Computed values

| Crystal | Space group | System | experimental value | Method | Remark | Result |
|---|---|---|---|---|---|---|
| WTaS2Te2 | Pm | - | - | DFT (LDA) | - | mean atomic volume 22 Å3/atom |
| ScV2N2Cl | No. 187 | - | - | PET-OMat-S (machine-learned potential) | - | stiffness matrix element C11 217.1 GPa; stiffness matrix element C12 60.97 GPa; stiffness matrix element C13 64.21 GPa; stiffness matrix element C33 372.3 GPa; stiffness matrix element C44 -1.07 GPa |
| alpha-Fe | - | +2.4% [001] uniaxial strain, lateral dimensions fixed | - | PET-OMat-S (machine-learned potential) | - | strain energy 3.894 meV atom⁻¹; uniaxial stress (tension positive) 4.484 GPa |
| Sb4S3Se3 | No. 6 | - | - | PET-OMAD-S+D3(BJ) (machine-learned potential) | - | Hill shear modulus 23.30 GPa; isotropic Young's modulus in the Voigt–Reuss–Hill (VRH) scheme 59.20 GPa; Poisson's ratio (Voigt–Reuss–Hill average) 0.270 |
| MoSSe | No. 164 | - | - | PBE+D3(BJ) | - | incompressibility 59 GPa |
| WReS4 | P-6m2 | at 2 GPa | - | DFT-r2SCAN | - | density of states within about 0.2 eV of the Fermi energy 0.565 states/eV per atom |
| Ti-Ga-Pb compound Ti6GaPb | No. 187 | [11-20] axis strained uniaxially by +1% | - | DFT-PBEsol | doubtful | density of states within about 0.2 eV of the Fermi energy 0.890 states/eV per atom |
| titanium niobium aluminum carbide Ti2NbAlC2 | No. 156 | P = 6 GPa | - | DFT-r2SCAN | - | mean atomic volume 13 Å3/atom |
| lead antimonide PbSb | No. 225 | with the lattice vectors of PbBi | - | DFT-PBE | - | mean distance to the closest neighbouring atom 3.268 Å; average nearest-neighbor distance at the 6-coordinate Sb site 3.268 Å |
| SnGeSe2 | P4/mmm | - | - | DFT-PBEsol | - | mean atomic volume 24 Å3/atom |
| GeBi4Te7 | No. 164 | - | band gap 0.17 eV (layered, alternating Bi2Te3 quintuple and GeBi2Te4 septuple layers, PbBi4Te7 type, single crystal, 23 K, ARPES) | DFT (LDA) | - | computed direct gap E_g,dir 0.384 eV |
| barium lead zirconium oxide BaPbZr2O6 | No. 38 | - | - | DFT-PBE | doubtful: it includes the strain energy of another functional's geometry | enthalpy of formation -2.9 eV per atom |